Calculated properties

Formula, Symmetry, System, measured, Method, Remark, Result
Sc3Ir4Zn, R-3m, -, -, PET-OMat-S (machine-learned potential), -, elastic constant C44 54.99 GPa; Poisson's ratio (Hill average) 0.329; longitudinal speed of sound in a polycrystal 4.472 km/s; transverse speed of sound in a polycrystal 2.260 km/s; elastic Debye temperature 298.6 K
CdGe2, R-3m, -, -, PET-OMat-S (machine-learned potential), -, elastic constant C44 6.08 GPa; Poisson's ratio (Hill average) 0.364; longitudinal speed of sound in a polycrystal 3.181 km/s; transverse speed of sound in a polycrystal 1.472 km/s; elastic Debye temperature 172.6 K
Ir4Co, R-3m, -, -, MACE-MPA-0 (machine-learned potential), -, elastic constant C44 165.8 GPa; Poisson's ratio (Hill average) 0.274; longitudinal speed of sound in a polycrystal 5.580 km/s; transverse speed of sound in a polycrystal 3.114 km/s; elastic Debye temperature 429.1 K
BaYMn4P4, P4/mmm, -, -, SevenNet-l3i5 (machine-learned potential), -, elastic constant C44 49.55 GPa; Poisson's ratio (Hill average) 0.270; longitudinal speed of sound in a polycrystal 5.367 km/s; transverse speed of sound in a polycrystal 3.014 km/s; elastic Debye temperature 392.2 K
Ag8Fe, I4/mmm, -, -, EAM (force field), not the ground state, elastic constant C44 54.89 GPa; Poisson's ratio (Hill average) 0.355; longitudinal speed of sound in a polycrystal 4.025 km/s; transverse speed of sound in a polycrystal 1.910 km/s; elastic Debye temperature 250.8 K
Sc4ZrN5, I4/m, on the lattice of Y4ZrN5, -, PET-OMAD-S (machine-learned potential), -, elastic constant C44 145.2 GPa; Poisson's ratio (Hill average) 0.156; longitudinal speed of sound in a polycrystal 7.500 km/s; transverse speed of sound in a polycrystal 4.787 km/s; elastic Debye temperature 655.8 K
Au2SnSb, P-6m2, -, -, PET-OMat-S (machine-learned potential), -, elastic constant C44 16.40 GPa; Poisson's ratio (Hill average) 0.380; longitudinal speed of sound in a polycrystal 3.050 km/s; transverse speed of sound in a polycrystal 1.344 km/s; elastic Debye temperature 156.4 K
Y3SbO6, R-3, -, -, MACE-MPA-0 (machine-learned potential), -, elastic constant C44 48.43 GPa; Poisson's ratio (Hill average) 0.326; longitudinal speed of sound in a polycrystal 6.059 km/s; transverse speed of sound in a polycrystal 3.080 km/s; elastic Debye temperature 411.4 K
Mn4NiAl5, P4/mmm, -, -, PET-OMat-S (machine-learned potential), -, elastic constant C44 119.7 GPa; Poisson's ratio (Hill average) 0.255; longitudinal speed of sound in a polycrystal 6.965 km/s; transverse speed of sound in a polycrystal 3.994 km/s; elastic Debye temperature 561.7 K
Rb2HgSnSe4, I-42m, constrained to the K2HgSnSe4 lattice, -, SevenNet-l3i5 (machine-learned potential), -, elastic constant C44 5.75 GPa; Poisson's ratio (Hill average) 0.327; longitudinal speed of sound in a polycrystal 2.473 km/s; transverse speed of sound in a polycrystal 1.253 km/s; elastic Debye temperature 134.0 K
V2CrMn3, R-3m, -, -, PET-OMat-S (machine-learned potential), -, elastic constant C44 57.27 GPa; Poisson's ratio (Hill average) 0.369; longitudinal speed of sound in a polycrystal 6.324 km/s; transverse speed of sound in a polycrystal 2.885 km/s; elastic Debye temperature 423.0 K
Al4MnPd5, P4/mmm, -, -, SevenNet-l3i5 (machine-learned potential), not the ground state; doubtful: it relaxed to a cell whose proportions differ from the given one's by over 8%, elastic constant C44 43.53 GPa; Poisson's ratio (Hill average) 0.404; longitudinal speed of sound in a polycrystal 4.661 km/s; transverse speed of sound in a polycrystal 1.871 km/s; elastic Debye temperature 257.7 K
Cd4SnS5, I4/mmm, -, -, MACE-MPA-0 (machine-learned potential), -, elastic constant C44 23.96 GPa; Poisson's ratio (Hill average) 0.318; longitudinal speed of sound in a polycrystal 4.219 km/s; transverse speed of sound in a polycrystal 2.178 km/s; elastic Debye temperature 260.6 K
MgZnPt3Si, R3m, -, -, PET-OMAD-S (machine-learned potential), -, elastic constant C44 29.08 GPa; Poisson's ratio (Hill average) 0.351; longitudinal speed of sound in a polycrystal 4.388 km/s; transverse speed of sound in a polycrystal 2.101 km/s; elastic Debye temperature 281.9 K
Sb6WO12, R-3, -, -, PET-OMat-S (machine-learned potential), -, elastic constant C44 11.47 GPa; Poisson's ratio (Hill average) 0.189; longitudinal speed of sound in a polycrystal 2.219 km/s; transverse speed of sound in a polycrystal 1.374 km/s; elastic Debye temperature 173.4 K
Mn2Ti2CSi2, I4/mmm, constrained to the Mn2Zr2CSi2 lattice, -, PET-OMat-S (machine-learned potential), -, elastic constant C44 44.80 GPa; Poisson's ratio (Hill average) 0.232; longitudinal speed of sound in a polycrystal 6.142 km/s; transverse speed of sound in a polycrystal 3.629 km/s; elastic Debye temperature 496.2 K
Pd6HfGe4, P-6m2, -, -, PET-OMat-S (machine-learned potential), -, elastic constant C44 52.71 GPa; Poisson's ratio (Hill average) 0.400; longitudinal speed of sound in a polycrystal 4.298 km/s; transverse speed of sound in a polycrystal 1.757 km/s; elastic Debye temperature 233.6 K
LaPd3Ni2, P6/mmm, -, -, MACE-MPA-0 (machine-learned potential), -, elastic constant C44 55.65 GPa; Poisson's ratio (Hill average) 0.313; longitudinal speed of sound in a polycrystal 4.513 km/s; transverse speed of sound in a polycrystal 2.355 km/s; elastic Debye temperature 303.1 K
wurtzite ZnTe, -, -, "ZnTe (F-43m): Poisson's ratio = 0.3 (isotropic average of measured elastic constants), longitudinal speed of sound = 3.8 km/s (298 K), Debye temperature = 223 K", Stillinger-Weber (force field), -, elastic constant C44 18.49 GPa; Poisson's ratio (Hill average) 0.327; longitudinal speed of sound in a polycrystal 3.719 km/s; transverse speed of sound in a polycrystal 1.888 km/s; elastic Debye temperature 206.5 K
Zn2Pt3, R-3m, -, -, PET-OMat-S (machine-learned potential), -, elastic constant C44 23.04 GPa; Poisson's ratio (Hill average) 0.380; longitudinal speed of sound in a polycrystal 3.690 km/s; transverse speed of sound in a polycrystal 1.622 km/s; elastic Debye temperature 220.3 K
CuCd2AlTe4, I-42m, -, -, MACE-MPA-0+D3(BJ) (machine-learned potential), -, elastic constant C44 21.06 GPa; Poisson's ratio (Hill average) 0.359; longitudinal speed of sound in a polycrystal 3.460 km/s; transverse speed of sound in a polycrystal 1.621 km/s; elastic Debye temperature 173.0 K
Ti4ZrFe5, P4/mmm, at 6 gigapascals, -, PET-OMat-S (machine-learned potential), -, elastic constant C44 72.59 GPa; Poisson's ratio (Hill average) 0.312; longitudinal speed of sound in a polycrystal 6.642 km/s; transverse speed of sound in a polycrystal 3.470 km/s; elastic Debye temperature 491.0 K
AgSbF4, P4/mmm, -, -, PET-MAD-S 1.6+D3(BJ) (machine-learned potential), -, elastic constant C44 21.11 GPa; Poisson's ratio (Hill average) 0.333; longitudinal speed of sound in a polycrystal 4.741 km/s; transverse speed of sound in a polycrystal 2.372 km/s; elastic Debye temperature 325.4 K
Sc3In3TiSe8, R-3m, -, -, BEEF-vdW, -, elastic constant C44 18.83 GPa; Poisson's ratio (Hill average) 0.230; longitudinal speed of sound in a polycrystal 3.631 km/s; transverse speed of sound in a polycrystal 2.149 km/s; elastic Debye temperature 235.6 K
Ag9Cu, P4/m, -, -, GFN1-xTB (tight binding), -, elastic constant C44 29.73 GPa; Poisson's ratio (Hill average) 0.409; longitudinal speed of sound in a polycrystal 3.858 km/s; transverse speed of sound in a polycrystal 1.515 km/s; elastic Debye temperature 193.4 K
SnO2, I-42d, -, "SnO2 (P42/mnm): Poisson's ratio = 0.29 (single crystal, Voigt-Reuss-Hill average of ultrasonic elastic constants); SnO2 (rutile, P42/mnm): longitudinal speed of sound = 7.14 km/s (polycrystal), transverse speed of sound = 3.75 km/s (polycrystal), Debye temperature = 563 K", MACE-MPA-0 (machine-learned potential), -, elastic constant C44 9.91 GPa; Poisson's ratio (Hill average) 0.316; longitudinal speed of sound in a polycrystal 3.083 km/s; transverse speed of sound in a polycrystal 1.600 km/s; elastic Debye temperature 187.7 K
SrZn4Ge3, P4/mmm, -, -, MACE-MPA-0 (machine-learned potential), -, elastic constant C44 27.33 GPa; Poisson's ratio (Hill average) 0.336; longitudinal speed of sound in a polycrystal 3.721 km/s; transverse speed of sound in a polycrystal 1.850 km/s; elastic Debye temperature 228.0 K
Ru2CoPt4Cu, P4/mmm, -, -, r2SCAN, doubtful, elastic constant C44 110.0 GPa; orbital moment of the most magnetic element 0.077 μB; Poisson's ratio (Hill average) 0.319; longitudinal speed of sound in a polycrystal 4.636 km/s; transverse speed of sound in a polycrystal 2.390 km/s; elastic Debye temperature 329.5 K
Cr2AlC, R3m, -, "Cr2AlC (211 MAX phase, P63/mmc): longitudinal speed of sound = 7550 m/s, transverse speed of sound = 4770 m/s, Debye temperature = 673 K (calorimetric); Cr2AlC (P63/mmc): Poisson's ratio = 0.2", MACE-MPA-0 (machine-learned potential), -, elastic constant C44 97.26 GPa; Poisson's ratio (Hill average) 0.258; longitudinal speed of sound in a polycrystal 7.566 km/s; transverse speed of sound in a polycrystal 4.323 km/s; elastic Debye temperature 641.7 K
Sb2AlP2As, I4/mmm, -, -, r2SCAN, -, elastic constant C44 39.17 GPa; Poisson's ratio (Hill average) 0.221; longitudinal speed of sound in a polycrystal 5.455 km/s; transverse speed of sound in a polycrystal 3.264 km/s; elastic Debye temperature 391.2 K
Mg4ZrTiFe2Rh8, I4/mmm, -, -, PET-OMat-S (machine-learned potential), -, elastic constant C44 78.94 GPa; Poisson's ratio (Hill average) 0.305; longitudinal speed of sound in a polycrystal 5.479 km/s; transverse speed of sound in a polycrystal 2.904 km/s; elastic Debye temperature 392.9 K
PAt3, R-3, -, -, PET-MAD-S 1.6+D3(BJ) (machine-learned potential), doubtful: it relaxed to a cell whose proportions differ from the given one's by over 8%, elastic constant C44 4.95 GPa; Poisson's ratio (Hill average) 0.213